Simulation summary

r2SCAN, of the electrons alone, at long wavelengths predicts that AgInS2 [R-3m] has a birefringence of 0.026 and a refractive index of 3.124. As measured, AgInS2 (chalcopyrite, I-42d) has a refractive index of 2.5.
r2SCAN+rVV10 predicts that tetragonal Bi2 O3 S2 Th1 [P4/nmm] has a mean electron effective mass of 0.24 electron masses.
HSE06 hybrid DFT predicts that tetragonal O5 Tl4 W1 [I4] has a volume of 18.7 Å³ per atom.
r2SCAN+rVV10 predicts that antifluorite Rb2Te [Fm-3m] has a density of 3.26 g/cm³, an energy above competing phases of 8 meV/atom and a cohesive energy of 2.58 eV/atom. When Rb2Te (phase not stated) is measured, the density is 3.62 g/cm³ (pycnometric).
r2SCAN meta-GGA gives orthorhombic Cu1 P1 Se1 [Cmc21] an energy above competing phases of 21 meV/atom.
anisotropic Eliashberg theory in PBEsol gives tetragonal Cd1 Mo1 Pd1 Ti2 [I4mm] a superconducting temperature by anisotropic Eliashberg theory of 0.2 K.
phonons alone in PBEsol, at 300 K predicts that rock-salt ScS has a mean free path of electrons at 300 K of 3.4 nm.
r2SCAN meta-GGA predicts that fcc Ga has a density of 6.44 g/cm³, a cohesive energy of 2.69 eV/atom and a states at Fermi level of 0.379 per eV per atom. In the lab, Ga (Cmce) shows a cohesive energy of 272 kJ/mol. In the lab, Ga (face-centred orthorhombic, Cmce) shows a density of 5.91 g/cm³ (293 K).
r2SCAN meta-GGA gives monoclinic Nb1 O6 Rb1 W1 [P2] a volume of 13.8 Å³ per atom.
r2SCAN meta-GGA predicts that Ti2VAlC2 [P63/mmc] has a volume of 12.1 Å³ per atom.
r2SCAN meta-GGA gives LiMgPt [F-43m] a volume of 18.7 Å³ per atom.
r2SCAN meta-GGA gives monoclinic LaPO4 a net magnetic moment of 0.00 μB per atom.
r2SCAN meta-GGA predicts that BaBr2 [Pca21] has a calculated band gap of 5.28 eV.
HSE06 hybrid DFT gives KMnSb [P4/nmm] a calculated band gap of 1.76 eV.
HSE06 hybrid DFT gives trigonal In2 S2 Se1 Zn1 [P3m1] a calculated least direct gap of 0.80 eV.
r2SCAN meta-GGA gives trigonal B2 F2 O3 Sn1 [P31m] an electronic permittivity of 3.32.
r2SCAN+rVV10 predicts that Cs2TlBi [Fm-3m] has a volume of 45.0 Å³ per atom.
r2SCAN+rVV10 predicts that monoclinic Ge1 Rb1 S2 [C2/m] has a net magnetic moment of 0.00 μB per atom.
r2SCAN meta-GGA predicts that cubic Li1 Mg2 Pt1 [Fm-3m] has a mean ε2 of the transitions between bands from 800 to 2500 nm of 27.8, a mean absorption of a small sphere in water from 700 to 1350 nm of 2.6 μm² per μm³ and a mean absorption of a small sphere in water from 400 to 700 nm of 34.9 μm² per μm³.
PBEsol with the coupling to phonons predicts that hexagonal Ag1 Pt1 [P-6m2] has a Sommerfeld coefficient γ of 2.32 mJ/(mol K²).
r2SCAN+rVV10 predicts that orthorhombic Bi1 Cs3 O4 [Pnma] has a formation energy of -1.44 eV per atom.
HSE06+D3 gives monoclinic S3 Zr1 [P21/m] a calculated band gap of 1.88 eV. In experiments on it, the optical gap is 2.0 eV (rounded literature value).
at 0 K, r2SCAN predicts that NaTiO(PO4) [Cc] has a largest clamped Pockels coefficient r of 56.13 pm/V, a clamped n³r in the best direction of 516.5 pm/V and a largest clamped n³r over the permittivity along the field of 17.15 pm/V.
r2SCAN meta-GGA predicts that LiN [Pmmm] has a highest vibration at Γ, without the longitudinal shift of 1558 cm⁻¹, a lowest optical vibration of 245 cm⁻¹ and a root-mean-square frequency of the vibrations of 577 cm⁻¹.